Computed values

We ran DFT-PBEsol on In2AlSbAs2 in P3m1 (biaxially strained by +0.8% in the (0001) plane) (remark: without LO-TO splitting) and found that its highest optical phonon frequency at Γ is 339 cm⁻¹.
When layered lithium cobalt oxide in R-3m is calculated with DFT (LDA), the V/N is 8 Å³ per atom. In the lab, it shows a volume of 8.04 Å³/atom (298 K, diffraction).
We ran DFT-PBE on Hf2RuNiSi2 in R-3m (at 3 GPa) (remark: doubtful) and found that its density of states within about 0.2 eV of the Fermi energy is 0.270 states/eV per atom.
When In4P3N in P-43m (biaxially strained by +1.6% in the (001) plane) is calculated with DFT-PBE, the V/N is 24 Å³ per atom.
We ran PBE+D3(BJ) on V2SSe2 in P-3m1 and found that its density of states within about 0.2 eV of the Fermi energy is 0.663 states/eV per atom, its near-E_F spin polarization is 97.21 % and its maximum local spin moment is 1.898 μB.
We ran DFT (LDA) on monoclinic lanthanum tantalate (-0.5% [010] uniaxial strain) and found that its V/N is 13 Å³ per atom. Experimentally, unstrained LaTaO4 (P21/c) has a volume of 13.63 Å³/atom (diffraction).
We ran DFT (LDA) on rock-salt zirconium nitride in Fm-3m and found that its elastic stiffness c44 is 132.5 GPa, its Poisson's ratio from the Hill-averaged bulk and shear moduli is 0.250, its v_L (polycrystal) is 8.282 km/s, its polycrystalline shear wave velocity is 4.781 km/s and its elastic Debye temperature θ_D is 699.0 K. Experimentally, it has a C44 of 138 GPa (295 K, neutron scattering), a Poisson's ratio of 0.25 and a Debye temperature of 515 K (B1, calorimetric, computed per mole of metal atoms, not per mole of all atoms, low-temperature specific heat).
We ran DFT-PBE on cubic antiperovskite Mn3ZnC (AFM, alternating (111) planes) and found that its density of states within about 0.4 eV of the Fermi energy is 0.907 states/eV per atom, its maximum local spin moment is 1.850 μB and its energy difference ΔE with respect to the ferromagnetically initialised state is 40.70 meV per Mn atom. In the lab, Mn3ZnC (cubic, Pm-3m) shows an ordered moment of 1.6 μB (for Mn, ferromagnetic cubic phase, between 233 K and 380 K).
We ran DFT (LDA) on potassium chloride and found that its CBM effective mass is 0.43 m_e. When KCl (Fm-3m) is measured, the electron mass is 0.922 m_e (polaron mass, low temperature, cyclotron resonance).
When Cd5HgSe6 in Cm (uniaxial strain ∥ [100]: +2.4%, transverse dimensions constant) is calculated with SevenNet-l3i5+D3(BJ) (machine-learned potential), the elastic strain energy is 3.542 meV per atom and the axial stress under uniaxial loading (tensile positive) is 1.614 GPa.
We ran MACE-MPA-0 (machine-learned potential) on ordered Cs0.5Rb1.5Se3 in Cm (remark: doubtful: it relaxed to a cell whose proportions differ from the given one's by over 8%) and found that its V/N is 37 Å³ per atom.
When Li8GeO6 in P6_3cm is calculated with MACE-MPA-0 (machine-learned potential), the formation energy from the elements is -2.0 eV per atom.
When CuZnO2 in Pmma is calculated with rev-vdW-DF2, the formation energy from the elements is -0.8 eV per atom.
When WTeMoO9 in P3m1 (+4.5% shear strain between [0001] and [1-100]) is calculated with DFT-PBEsol, the calculated minimum vertical band gap is 1.601 eV.
We ran DFT-PBE on ordered Hf0.5Ti0.5O2 in Cm (-2% [010] uniaxial strain) and found that its a-axis lattice constant is 12.99 Å, its lattice parameter b is 3.817 Å, its lattice parameter c is 6.854 Å, its mass per unit volume is 5.959 g/cc, its avg. NN distance r_NN is 1.909 Å and its shortest O nearest-neighbour distance is 1.738 Å. In the lab, unstrained Hf0.5Ti0.5O2 (Pbcn) shows a density of 7.21 g/cm³.
When PtNiGe2 in Pmc2_1 (biaxially strained by -0.8% in the (001) plane) is calculated with PET-OMat-S (machine-learned potential), the V/N is 15 Å³ per atom.
We ran DFT-PBEsol on MgZnSi2O6 in Cm (+1% uniaxial strain along [010]) and found that its CBM effective mass is 0.38 m_e.
When Lu4PdGe8 in Pmm2 (at 5 GPa) is calculated with DFT (LDA), the density of states within about 0.4 eV of the Fermi energy is 0.332 states/eV per atom.
We ran DFT (r2SCAN) on Sr2TiIrO6 in P4/mmm and found that its mass per unit volume is 6.962 g/cc, its avg. NN distance r_NN is 2.114 Å, its a-axis lattice constant is 5.585 Å, its lattice parameter c is 3.910 Å and its ⟨d⟩ from the Ir site to its 6 NNs is 1.988 Å.
When wurtzite lithium fluoride is calculated with DFT-PBE, the ε(0) is 5. When LiF (Fm-3m) is measured, the static permittivity is 9.2 (bulk).
We ran DFT (LDA) on Ca2OsO4 in Cmce and found that its density of states within about 0.4 eV of the Fermi energy is 0.478 states/eV per atom and its maximum local spin moment is 0.000 μB.
When Cu2ZnO4 in I4_1/amd is calculated with DFT (r2SCAN), the formation energy from the elements is -0.9 eV per atom.
When Co3Cu4Pt in P3m1 is calculated with PW91, the density of states within about 0.2 eV of the Fermi energy is 0.606 states/eV per atom, the near-E_F spin polarization is -45.54 % and the maximum local spin moment is 1.680 μB.
When In2Al2PBi3 in Pmm2 is calculated with DFT-PBE, the formation energy from the elements is 0.0 eV per atom.